At the rSCAN level, PbAl2SnO6 (P4/mmm) (on the lattice of BaAl2SnO6) shows an electronic density of states near the Fermi level (within about 0.2 eV) of 0.217 states/eV per atom. At the DD-RSH-CAM level, triclinic SnHgZn2Te2Se2 (P1) shows a calculated Eg of 1.26 eV. According to r2SCAN+SOC, LaIn2 (P6/mmm) has a calculated Eg of 0.00 eV. According to DFT (r2SCAN), orthorhombic YTiNi (Pnma) has a cell volume per atom of 19.0 Å³ per atom. According to DFT-LDA, tetragonal Ca2Mo2NO5 (P4/mmm) has an electronic density of states near the Fermi level (within about 0.2 eV) of 0.234 states/eV per atom. According to AM05, cubic NbCo2Ag (Pm-3m) (remark: doubtful: it includes the strain energy of another functional's geometry) has a heat of formation of 0.11 eV atom⁻¹. At the DFT (r2SCAN) level, monoclinic Mg2MnWO6 (P2_1/c) (spins alternating (001) planes) shows a calculated Eg (direct) of 0.927 eV. According to SOGGA, orthorhombic lithium gallium disulfide (Fdd2) has a cell volume per atom of 19.5 Å³ per atom. As measured, LiGaS2 (Pna21) has a volume of 20.01 Å³/atom (diffraction). According to DFT (r2SCAN), Hg2Cd5S4Se3 (R3m) has a heat of formation of -0.61 eV atom⁻¹. At the DFT (r2SCAN) level, W2CoAl3 (R-3m) (+1.5% biaxial strain in the (0001) plane) shows a cell volume per atom of 13.8 Å³ per atom. According to HSE06@PBE, MgZn7O8 (Cm) (-1.6% biaxial strain in the (100) plane) has a calculated Eg (direct) of 2.846 eV. At the MS1 level, tetragonal Ta4Pt5Pd (P4/mmm) (remark: doubtful: it includes the strain energy of another functional's geometry) shows a heat of formation of -0.63 eV atom⁻¹. At the DFT (PBEsol) level, cubic Cs3SO4F (P-43m) shows a VRH shear modulus G of 12.04 GPa, an E_Hill of 31.39 GPa, an elastic stiffness coefficient c11 of 42.52 GPa, an elastic stiffness coefficient c12 of 18.66 GPa and an elastic stiffness coefficient c44 of 12.12 GPa. At the revM11 level, MgCdTe2 (Amm2) (+3% uniaxial strain along [010], other dimensions held) shows an onset energy of strong light absorption (abs. coeff. 10/μm) of 6.396 eV, an optical reflectivity at a wavelength of 589 nm of 10.67 %, a refractive index n (λ = 589 nm) of 1.970, a 589 nm extinction coefficient of 0.000, a refractive index n (λ = 193 nm) of 2.636 and a 193 nm extinction coefficient of 0.165. At the hybrid DFT (HSE06) level, rhombohedral ordered SnS0.25Se0.5Te0.25 (R3m) shows a calculated Eg of 0.32 eV. According to hybrid DFT (HSE06), hexagonal PtNi7 (P-6m2) (+2.4% biaxial strain in the (0001) plane) (remark: doubtful: the cells may be in different spin or electronic states, so their differences needn't come from the stated change) has an electronic density of states near the Fermi level (within about 0.2 eV) of 0.449 states/eV per atom, a spin polarisation near the Fermi level of -57.91 % and a max. atomic spin moment ms of 1.066 μB. At the SCAN+rVV10 level, cubic YTiCl6 (Fm-3m) shows an electronic density of states near the Fermi level (within about 0.2 eV) of 0.750 states/eV per atom, a spin polarisation near the Fermi level of 100 % and a max. atomic spin moment ms of 0.874 μB. At the DFT (PBEsol) level, rhombohedral Ba2IrAl (R3m) shows a cell volume per atom of 35.2 Å³ per atom. At the DFT (PBEsol) level, orthorhombic trilead tetraoxide (Pbam) (+0.5% uniaxial strain along [100]) shows a cell volume per atom of 16.7 Å³ per atom. Measurements on unstrained Pb3O4 (P42/mbc) find a volume of 18.20 Å³/atom (293 K, diffraction). At the DD-r2SCANH level, β-krypton(II) fluoride shows a calculated Eg (direct) of 8.560 eV. At the PET-MAD-S 1.6 (machine-learned potential) level, monoclinic Ag3Al5 (Cm) shows a cell volume per atom of 16.3 Å³ per atom. According to PBEsol+DMFT, Ba2Mn3Sb2O2 (I4/mmm) has a calculated Eg of 0.00 eV. At the TM level, Pt2CuZn (Fm-3m) shows a calculated Eg of 0.00 eV. At the DFT (PBEsol) level, tetragonal La2MnO4 (I4/mmm) shows an optical reflectivity at a wavelength of 589 nm of 13.61 %, a refractive index n (λ = 589 nm) of 1.930, a 589 nm extinction coefficient of 0.593, a refractive index n (λ = 193 nm) of 2.363 and a 193 nm extinction coefficient of 1.362. At the LAK level, rhombohedral Co2AgSn4 (R-3m) (remark: doubtful: it includes the strain energy of another functional's geometry) shows a heat of formation of 0.30 eV atom⁻¹. At the HSE06+D3(BJ) level, monoclinic In2Se5 (Cc) (-2% uniaxial strain along [100]) shows a calculated Eg of 1.98 eV. According to r2SCAN-L, rhombohedral Ru2RhNi2Pt5 (R-3m) has a calculated Eg of 0.00 eV. According to WC, orthorhombic LaGaAsBi (C222_1) (on the lattice of LaGaSbBi) (remark: doubtful) has an electronic density of states near the Fermi level (within about 0.2 eV) of 0.099 states/eV per atom. According to PET-OMat-S (machine-learned potential), rhombohedral CdGe2 (R-3m) has an elastic stiffness coefficient c44 of 6.08 GPa, a Poisson's ratio νH in the Hill approximation of 0.364, a longitudinal wave velocity of the polycrystalline aggregate of 3.181 km s⁻¹, a transverse sound velocity vt of the polycrystalline aggregate of 1.472 km s⁻¹ and a Debye temperature from elastic constants of 172.6 K. At the MACE-MPA-0 (machine-learned potential) level, ScInAl2O6 (P-3m1) shows a cell volume per atom of 10.9 Å³ per atom. According to rVV10, monoclinic C9H14Cl6N2O4 (P2_1) has an electron band mass of 2.70 m_e. At the DFT (r2SCAN) level, orthorhombic ordered Hf0.5Ti0.5PdNiAl (Pmn2_1) (-2% biaxial strain in the (001) plane) shows a cell volume per atom of 14.4 Å³ per atom.